SrNiSeO6 (space group P312)
functional: r2SCAN+rVV10
mean atomic volume: 12.1 Å3/atom

Ti6Al3C2N (space group Cm)
functional: r²SCAN
mean atomic volume: 13.6 Å3/atom

Au3NiMg2 (space group R-3m)
functional: HSE
computed bandgap: 0.00 eV

LaCr2Si2C (space group P4/mmm), -1% uniaxial strain along [001]
functional: SevenNet-0 (machine-learned potential)
mean atomic volume: 14.6 Å3/atom

RhIrBaC2 (space group I-4m2)
functional: GGA-PBEsol
in-plane ρ_0 × λ (⊥ c): 30.70 10⁻¹⁶ Ω m²
ν (Hill average): 0.302
longitudinal wave speed c_L in a polycrystal: 4.741 km/s
v_t (polycrystal): 2.526 km/s
Debye temperature Θ_D from the average sound velocity: 335.5 K

ordered FrAuSe0.75S0.25 (space group Imm2), at 1.5 GPa
functional: r²SCAN
a-axis length: 7.129 angstrom
cell parameter along the b axis: 13.63 angstrom
unit-cell parameter c: 8.621 angstrom
mass per unit volume: 7.727 g/cc
⟨d_NN⟩: 2.798 angstrom
shortest Se–neighbor distance in the first coordination shell: 2.432 angstrom

Fe3Ge (space group Pm-3n)
functional: HSE
electronic DOS in a window of about ±0.4 eV centered on the Fermi energy: 0.275 states/eV per atom
spin polarisation near the Fermi level: -43.04 %
maximum local spin moment: 3.032 Bohr magnetons
experiment: Fe3Ge (Pm-3m): ordered moment 2.2 μB (for Fe, by magnetisation measurements)

Tl2Ca2SrAs4 (space group C2/m)
functional: r²SCAN
ΔE_f: -0.79 eV/atom

Pb3SnSeTe3 (space group P4/mmm)
functional: HSE
mean atomic volume: 32.7 Å3/atom

YbCs2Cl4 (space group I4/mmm)
functional: HSE
computed direct gap E_g,dir: 2.772 eV

Mo2RhS2Se4 (space group P3m1)
functional: r2SCAN+rVV10
ΔE_f: -0.55 eV/atom

CuAg2Mg (space group I4/mmm), +2.4% biaxial strain in the (110) plane, other dimensions held
functional: r²SCAN
electronic DOS in a window of about ±0.2 eV centered on the Fermi energy: 0.290 states/eV per atom
average band velocity magnitude at E_F: 12.71 10⁵ m/s
elastic strain energy: 11.21 meV per atom
mean biaxial stress (tension positive): 4.406 GPa

Ga3Ag (space group P4/mmm)
functional: LDA
mean atomic volume: 16.8 Å3/atom

PdV8 (space group I4/mmm)
functional: GGA-PBEsol
mean atomic volume: 13.1 Å3/atom

CoLaC2 (space group Amm2)
functional: revTPSS
electronic DOS in a window of about ±0.2 eV centered on the Fermi energy: 0.394 states/eV per atom
average band velocity magnitude at E_F: 1.986 10⁵ m/s

Mn3Sn (space group Fm-3m)
functional: LDA
remark: not the ground state
electronic DOS in a window of about ±0.2 eV centered on the Fermi energy: 1.372 states/eV per atom
average band velocity magnitude at E_F: 1.769 10⁵ m/s
spin polarisation near the Fermi level: 2.61 %
maximum local spin moment: 2.839 Bohr magnetons
experiment: Mn3Sn (P63/mmc): ordered moment 2.54 μB (single crystal, for Mn, single-crystal neutron diffraction at 300 K)

Sn2SrTe3 (space group P-3m1)
functional: rev-vdW-DF2
m_e*: 0.17 mₑ

Cu3HgS3Te (space group R3m)
functional: SevenNet-l3i5 (machine-learned potential)
remark: without LO-TO splitting
highest Γ-point phonon frequency: 328 cm⁻¹

TiSiO4 (space group I-4), -1.5% biaxial strain in the (001) plane
functional: HSE12s
remark: doubtful: the result may owe much to the strain of another method's geometry
computed bandgap: 6.29 eV

NiPdAs (space group P-62m)
functional: HSE
electronic DOS in a window of about ±0.4 eV centered on the Fermi energy: 0.351 states/eV per atom

ordered Sn0.125Ge0.25Si0.625 (space group P-42m), +2% uniaxial strain along [001], other dimensions held
functional: GFN1-xTB (tight binding)
elastic strain energy: 3.303 meV per atom
longitudinal stress in uniaxial tension (+) or compression (−): 2.207 GPa

TiNbSi (space group I4/mmm)
functional: r²SCAN
electronic DOS in a window of about ±0.4 eV centered on the Fermi energy: 0.612 states/eV per atom

TaTi3N (space group Pm-3m)
functional: SevenNet-0 (machine-learned potential)
bulk modulus B: 128 GPa

ordered LuSBr0.5I0.5 (space group Pmm2)
functional: MVS
m_e*: 0.60 mₑ